How well do first-principles methods describe HIO3 (P212121)?

Longitudinal speed of sound: calculated: r2SCAN+rVV10 3.43 km/s | lab: 2.4 km/s (α, single crystal); 2.44 km/s (α)
Static dielectric constant: calculated: r2SCAN and r2SCAN+rVV10 9.47 | lab: 7.5 (at 1 kHz)
Volume: calculated: HSE06+D3 12.21 Å³/atom; r2SCAN+rVV10 11.95 Å³/atom; r2SCAN+D4 12.2 Å³/atom; r2SCAN 12.63 Å³/atom | lab: 12.63 Å³/atom (diffraction); 12.29 Å³/atom (diffraction)
Formation energy: calculated: HSE06+D3 -0.441 eV/atom; r2SCAN -0.471 eV/atom; r2SCAN+rVV10 -0.532 eV/atom; r2SCAN+D4 -0.512 eV/atom | lab: -230.1 kJ/mol, or -0.477 eV/atom (formation enthalpy, single crystal, 298 K); -238.6 kJ/mol, or -0.4946 eV/atom (formation enthalpy, 298.15 K)
Density: calculated: r2SCAN+rVV10 4.89 g/cm³; r2SCAN 4.63 g/cm³; HSE06+D3 4.64 g/cm³; r2SCAN+D4 4.79 g/cm³ | lab: 4.629 g/cm³ (273 K); 4.65 g/cm³; 4.63 g/cm³ (single crystal, 293 K, ultrasonic velocity)